First-principles data

Crystal & Space group & System & Functional & Remark & Result & measured \\
\hline
CaO & P63/mmc & - & DFT (LDA) & - & volume 15.8 Å³ per atom & CaO (Fm-3m): volume = 13.92 Å³/atom (300 K, diffraction) \\
(100)-oriented Na2TlNbO4 surface & I-42m & 11.8 Å film & MACE-MPA-0 (machine-learned potential) & - & E_surf 0.44 J/m2 & - \\
Ge7Si5C2 & R3m & - & DFT-HSE06 & - & N(E) within ~0.4 eV of E_F 0.044 states/eV per atom & - \\
BaLaPt8B2 & P6/mmm & neutral B vacancy (VB), 36-atom cell & DFT-PBEsol & - & N(E) within ~0.4 eV of E_F 0.527 states/eV per atom & - \\
2H-metallic silver & - & substitutional Li (LiAg), 1 in 36 & DFT-PBEsol & - & N(E) within ~0.4 eV of E_F 0.290 states/eV per atom & - \\
Hf2ZrSe4Te2 & Cm & atomically thin sheet, 2 layers & r2SCAN+D3(BJ) & - & VBM depth below vacuum 5.14 eV & - \\
Sn2Si9C & P3m1 & neutral native Si interstitial (Si_i), 36-atom cell, from the pure elements & PET-MAD-S 1.6 (machine-learned potential) & - & E_form 2.47 eV & - \\
FeRuRh8Ni2 & Cm & - & MACE-MPA-0 (machine-learned potential) & - & polycrystalline transverse sound velocity 3.114 km/s; Θ_D (elastic) 435.3 K & - \\
(100)-oriented Ni7Zn3 surface & C2/m & 12.4 Å film & DFT-r2SCAN & doubtful & workfunction 4.47 eV & - \\
Th2NAsO & P3m1 & neutral N vacancy (VN), 30-atom cell, from the pure elements & DFT-HSE06 & doubtful: it includes the strain energy of another functional's geometry & E_form 3.73 eV & - \\
H2MnAsO5 & C2/c & neutral As vacancy (VAs), 36-atom cell & DFT-PBEsol & not the ground state & net μ_spin per cell 11 Bohr magnetons; highest spin moment of any atom 2.169 Bohr magnetons & - \\
Na2BiSbO4 & C2 & N atom occupying an O lattice site (NO) (3-fold site), 1 in 16 & DFT-PBEsol & - & ΔE_sub 4.44 eV & - \\